Be2SiO4 (R-3): calculated and measured properties

Volume
- lab: 8.85 Å³/atom (diffraction)
- calculated, PBEsol, at 300 K with vibrations, on the crystal relaxed again in that: 8.95 Å³/atom
- calculated, r²SCANh: 8.74 Å³/atom
- calculated, MS2: 8.78 Å³/atom
- calculated, PET-OMat (a learned potential that was trained on PBE), at its own relaxed structure and not DFT's: 9.06 Å³/atom
- calculated, PBE+D3: 8.87 Å³/atom
- calculated, PBE0: 8.78 Å³/atom
- calculated, r2SCAN: 8.8 Å³/atom
- calculated, LDA: 8.59 Å³/atom
- calculated, PBE: 9.04 Å³/atom
- calculated, revPBE+D3: 8.85 Å³/atom
- calculated, r²SCAN+D4: 8.73 Å³/atom
- calculated, HSE06: 8.78 Å³/atom
- calculated, PBEsol: 8.84 Å³/atom
- calculated, BLYP: 9.17 Å³/atom

Lattice constant c
- lab: 8.252 Å (phenacite)
- lab: 8.253 Å
- calculated, revTPSS: 8.273 Å
- calculated, HSE06: 8.233 Å
- calculated, vdW-DF-cx: 8.288 Å
- calculated, PBE: 8.315 Å
- calculated, rev-vdW-DF2: 8.292 Å
- calculated, MS2: 8.229 Å
- calculated, r2SCAN: 8.241 Å
- calculated, PBEsol: 8.25 Å
- calculated, PBE0: 8.234 Å
- calculated, revPBE+D3: 8.261 Å
- calculated, r²SCAN+rVV10: 8.229 Å
- calculated, B3LYP: 8.281 Å
- calculated, AM05: 8.27 Å
- calculated, LDA: 8.168 Å

Lattice constant a
- lab: 12.438 Å (phenakite)
- lab: 12.472 Å (phenacite)
- calculated, BLYP: 12.63 Å
- calculated, r2SCAN: 12.46 Å
- calculated, r²SCAN0: 12.4 Å
- calculated, HSE06: 12.46 Å
- calculated, BEEF-vdW: 12.6 Å
- calculated, optB88-vdW: 12.54 Å
- calculated, LDA: 12.37 Å
- calculated, PBE: 12.57 Å
- calculated, B3LYP: 12.51 Å
- calculated, revTPSS: 12.54 Å
- calculated, PBE0: 12.46 Å
- calculated, vdW-DF-cx: 12.54 Å
- calculated, HSEsol: 12.39 Å
- calculated, PBEsol: 12.49 Å